Calculations on tetragonal BaIn2 (space group P4/nmm, tetragonal) with PBEsol yield a bulk modulus of 28 GPa. With PBEsol, we obtain for β-Sb2Te3 (space group C2/m, monoclinic) (remark: doubtful: it includes the strain energy of another functional's geometry) a formation energy of -0.07 eV per atom. Measurements on Sb2Te3 (rhombohedral, R-3m) find a formation enthalpy of -56.5 kJ/mol, or -0.117 eV/atom (298 K). With r²SCAN, we obtain for trigonal ordered W0.5Mo0.5N (space group P-3m1, trigonal) ((11-20) biaxial strain, ε = +1%) a density of states within about 0.4 eV of the Fermi level of 0.453 states/eV per atom, an energy relative to the unstrained cell of 4.482 meV/atom and a mean in-plane stress, positive in tension of 7.294 GPa. With LDA, we obtain for 1T-WS2 (space group P-3m1, trigonal) a density of states within about 0.2 eV of the Fermi level of 0.374 states/eV per atom and a mean Fermi velocity of 4.439 10⁵ m/s. Calculations on monoclinic ordered GaSe0.625S0.375 (space group Cm, monoclinic) with r2SCAN+D3(BJ) yield a formation energy of -0.73 eV per atom. Calculations on monoclinic In3TeSeS (space group Cm, monoclinic) ((100) biaxial strain, ε = -1%) with HSE06 (remark: doubtful: the step to a band edge, which was taken from another method's bands, may not hold here) yield a calculated band gap of 0.95 eV. With PBEsol+SOC, we obtain for LiIn (space group R-3m) a formation energy of -0.20 eV per atom. Calculations on YNiBO4 (space group Pnma) with PBE+U yield a net magnetic moment of 0.00 μB per atom. Calculations on monoclinic TaVNb2O10 (space group Cm, monoclinic) (external pressure of 10 GPa) with PBEsol yield a hole mass (harmonic mean over directions) of 1.752 m_e. Calculations on orthorhombic Sn3GeSi2N8 (space group Imm2, orthorhombic) (under +1.12% shear between [001] and [010]) with PBEsol yield a mean electron effective mass of 0.18 electron masses. Calculations on tetragonal AgLiZnS2 (space group I-4m2, tetragonal) with HSE06@PBE yield a calculated band gap of 1.64 eV. With PBE, we obtain for hexagonal Re (space group P63/mmc, hexagonal) (uniaxially strained by +1% along [0001]) a volume of 15.0 Å³ per atom. With r²SCAN, we obtain for cubic Hf3InN4 (space group Pm-3m, cubic) (remark: doubtful: the average over energy may be far from the value at the Fermi level itself, and can even change the other way) a density of states within about 0.2 eV of the Fermi level of 0.257 states/eV per atom. With r²SCAN, we obtain for tetragonal Ca3Hf3Cd2C2 (space group P-4m2, tetragonal) ((001) biaxial strain, ε = -3%) a strain normal to the (001) plane of 2.692 %. Calculations on a sheet of ordered W0.5Mo0.5Se2 (uniaxial ΔL/L0 = -0.75% along the in-plane direction orthogonal to a shortest lattice vector) with PBEsol yield a lattice constant a of 3.276 Å, a lattice constant b of 5.625 Å, a mean distance to the nearest neighbour of 2.515 Å, a height between the outermost atoms of 3.347 Å, a shortest distance from Se to its first shell of neighbours of 2.514 Å and a longest distance from Se to its first shell of neighbours of 2.524 Å. With PBEsol, we obtain for a sheet of PbSe (remark: doubtful) an electron affinity of 4.33 eV. Calculations on orthorhombic Li2AgSb (space group Cmcm, orthorhombic) ((001) biaxial strain, ε = +2.4%) with HSE06@PBE yield a calculated smallest direct gap of 0.705 eV. Calculations on antifluorite K2O (space group Fm-3m) with r²SCAN yield a volume of 21.6 Å³ per atom. Experiment gives it a volume of 22.22 Å³/atom (diffraction). With GW (G0W0 from LDA), we obtain for hexagonal ordered W0.5Mo0.5Te2 (space group P-6m2, hexagonal) a calculated band gap of 1.10 eV. Calculations on rhombohedral InGaAl2O6 (space group R3, rhombohedral) (uniaxially strained by -1.5% along [11-20]) with SevenNet-0+D3(BJ) (machine-learned potential) yield an energy relative to the unstrained cell of 1.862 meV/atom and a uniaxial stress, positive in tension of -4.021 GPa. With PBEsol, we obtain for B4 MgO a shear modulus (Hill average) of 41.08 GPa, a Young's modulus (Hill average) of 110.0 GPa, an elastic constant C11 of 195.3 GPa, an elastic constant C12 of 104.2 GPa and an elastic constant C13 of 99.87 GPa. When MgO (cubic, Fm-3m) is measured, the Young's modulus is 320 GPa. When MgO (periclase, Fm-3m) is measured, the shear modulus is 131 GPa (298 K, VRH aggregate from single-crystal moduli). Calculations on monoclinic Ga3AlN2P2 (space group Cm, monoclinic) (under +1.5% shear between [010] and [100]) with WC yield a density of states within about 0.2 eV of the Fermi level of 0.086 states/eV per atom, an energy relative to the unstrained cell of 0.497 meV/atom and a shear stress of 0.683 GPa. With PBE, we obtain for Ge2SiN4 (space group Imma) (-3% biaxial strain in the (001) plane, other dimensions held) a mean distance to the nearest neighbour of 1.872 Å, a shortest distance from Ge to its first shell of neighbours of 1.849 Å and a longest distance from Ge to its first shell of neighbours of 1.991 Å. With PBE0@PBE, we obtain for monoclinic Bi3SbSeTe5 (space group Pm, monoclinic) (uniaxially strained by -1.6% along [100]) a calculated smallest direct gap of 1.045 eV.